Calculated properties

According to PET-OMat-S (machine-learned potential), HgSnBi2 (P42/mmc) (remark: doubtful: it relaxed to a cell whose proportions differ from the given one's by over 8%) has a volume per atom of 29.6 Å3/atom.

At the LDA level, Cd2MgSe5Sn2 (No. 166) (remark: doubtful: it includes the strain energy of another functional's geometry) shows a ΔH_f of -0.58 eV per atom.

At the HSE12s level, Os4O5 (Cmcm) shows a volume per atom of 11.9 Å3/atom.

At the MS2 level, FeSiY (No. 62) shows a calculated energy band gap of 0.00 eV.

According to rev-vdW-DF2, CdPb3Se4 (No. 38) (at 1 GPa) (remark: doubtful) has an extinction coefficient at 589 nm of 2.289.

According to SevenNet-0 (machine-learned potential), GaMn2Ti (No. 225) has a volume per atom of 13.2 Å3/atom.

When unstrained CrLaO3 (R-3c) is measured, the volume is 11.79 Å³/atom (diffraction). At the CHGNet 0.3.0 (machine-learned potential) level, rhombohedral CrLaO3 (-3% biaxial strain in the (10-10) plane) shows a volume per atom of 11.9 Å3/atom.

At the r²SCAN-L level, AlCoRuZr (No. 216) shows a volume per atom of 14.6 Å3/atom.

According to rMS-RPBEl, Ac2SiI2 (P-3m1) (+1% biaxial strain in the (0001) plane) has a direction-averaged hole mass m_h (harmonic mean) of 0.560 m0.

According to PBEsol, BaCaSnBiO6 (F-43m) has a density of states within about 0.2 eV of the Fermi energy of 0.107 states/eV per atom.

According to revTPSS, Au2C3In2 (No. 160) (remark: doubtful: the average over energy may be far from the value at the Fermi level itself, and can even change the other way) has a density of states within about 0.2 eV of the Fermi energy of 0.358 states/eV per atom.

At the HSEsol level, Cd6S2SeTe3 (No. 8) (-2% biaxial strain in the (001) plane) shows a calculated direct band gap of 1.061 eV.

According to r2SCAN, Cd3Se2Sn2Te3 (No. 12) has a density of states within about 0.2 eV of the Fermi energy of 0.079 states/eV per atom.

According to PBEsol, TaAu5 (P-62m) has a ΔH_f of -0.06 eV per atom.

According to LDA, InGaAsSb (P4/mmm) has a density of states within about 0.2 eV of the Fermi energy of 0.528 states/eV per atom and a Fermi-surface average of v_F of 8.556 10⁵ m/s.

According to r²SCAN+D3(BJ), C7H9NO2S (No. 1) (+1.5% biaxial strain in the (100) plane) (remark: doubtful) has a CBM effective mass of 2.43 m0.